DFT results

formula & space group & case & theory & remark & result & observed \\
\hline
AgCu$_{2}$Al$_{3}$(110) & P2/m, no. 10 & 4.8 Å film & LDA & doubtful & electron work function 4.68 eV & - \\
Mn$_{3}$Ge & Pm$\bar{3}$m, no. 221 & neutral Ge vacancy defect, 32-atom cell, Mn-rich & PBEsol & - & defect formation energy 3.60 eV & - \\
VWN$_{2}$(11$\bar{2}$0) & P$\bar{6}$m2, no. 187 & 8.5 Å film & PBE & - & density of states within about 0.2 eV of the Fermi energy 0.431 states/eV per atom & - \\
2H-SnS$_{2}$ & - & two-dimensional (2D) nanosheet, 1 layer & LDA & doubtful: it includes the strain energy of another functional's geometry & enthalpy of formation -0.49 eV per atom & - \\
Sc$_{3}$AlN$_{4}$(11$\bar{2}$0) & R$\bar{3}$m, no. 166 & 7.8 Å film & LDA & - & calculated smallest valence-to-conduction band gap at the same k-point 0.215 eV & - \\
NbVO$_{5}$(010) & Cm, no. 8 & 9.3 Å film & PET-MAD-S 1.6 (machine-learned potential) & - & E$_{surf}$ 0.67 J/m^2 & - \\
Mo2CuAl5 & P4/mmm & neutral Cu-on-Mo antisite (next to 12 Al), 32-atom cell, from the pure elements & PBEsol & - & defect formation energy 1.33 eV & - \\
GeBi$_{4}$Te$_{7}$ & P$\bar{3}$m1, no. 164 & - & PBEsol0 & - & calculated largest energy gap near the Fermi level 1.496 eV; calculated energy of the lowest unoccupied state relative to the highest occupied state 1.496 eV & band gap = 0.21 eV (powder, temperature dependence of resistivity in the intrinsic region) \\
RuPdGeSi & P21 & (100) surface, 14.4 Å film & LDA & - & density of states within about 0.2 eV of the Fermi energy 0.319 states/eV per atom & - \\
GaAlP2 & R3m & (11-20) surface, 5.8 Å film & r²SCAN & - & ionisation energy 5.81 eV & - \\
Ir$_{2}$Pd & I4/mmm, no. 139 & Ni atom occupying an Ir lattice site, under -0.8% of biaxial strain in the (001) plane, 1 in 18 & MACE-MPA-0 (machine-learned potential) & - & substitution energy -0.18 eV & - \\
L11 NiCu(11$\bar{2}$0) & - & 8.8 Å film & MEAM (force field) & - & E$_{surf}$ 1.65 J/m^2 & - \\
HfSiC$_{2}$ & R3m, no. 160 & neutral interstitial C, under +2.25% of biaxial strain in the (0001) plane (on the ordered crystal's own axes), 28-atom cell, from the pure elements & SevenNet-0 (machine-learned potential) & - & defect formation energy 1.03 eV & - \\
GaScO3 & Cm & neutral Ga-on-Sc antisite (6-fold site), 30-atom cell, from the pure elements & SevenNet-l3i5 (machine-learned potential) & - & defect formation energy 4.42 eV & - \\
AuCuSn8 & C222 & - & MACE-MPA-0 (machine-learned potential) & - & mean atomic volume 25.4 A^3/atom & - \\
TaWMo & Amm2, no. 38 & - & PET-OMAD-S (machine-learned potential) & - & enthalpy of formation -0.10 eV per atom & - \\
CeNi$_{2}$Ge$_{2}$(100) & I4/mmm, no. 139 & 6.1 Å film & PBEsol & - & average nearest-neighbor distance 2.435 Å; film thickness measured between the outermost atomic centers 4.318 Å; smallest interatomic separation 2.249 Å & - \\
PdNiSi & P$\bar{6}$2m, no. 189 & - & PBEsol & - & enthalpy of formation -0.70 eV per atom & - \\
SnSi$_{4}$Ge$_{5}$ & Imm2, no. 44 & neutral Sn antisite on the Si site (site 1 of 4), 30-atom cell, from the pure elements & PET-OMAD-S (machine-learned potential) & - & defect formation energy 0.19 eV & - \\
SnSSe & P3m1, no. 156 & two-dimensional (2D) nanosheet, 5 layers & PBE+D3(BJ) & - & average nearest-neighbor distance 2.638 Å; out-of-plane distance between the outermost atoms 26.77 Å; mean interlayer distance 5.924 Å & - \\
InAlN$_{2}$ & Cm, no. 8 & Si atom occupying a N lattice site (next to 3 Al and 1 In), under +1% of biaxial strain in the (10-10) plane (on the ordered crystal's own axes), 1 in 16 & PBE+D3(BJ) & doubtful: it includes the strain energy of another functional's geometry & substitution energy 4.26 eV & - \\
AuCuSb$_{2}$(10$\bar{1}$0) & P$\bar{3}$m1, no. 164 & 11.1 Å film & PBEsol & - & electron work function 4.42 eV & - \\
CoRu$_{2}$Ni$_{2}$Si$_{10}$ & Imm2, no. 44 & - & optB88-vdW & doubtful: it includes the strain energy of another functional's geometry & enthalpy of formation -0.27 eV per atom & - \\
TaNbC & P3m1, no. 156 & - & PBE & - & bulk modulus 240 GPa & - \\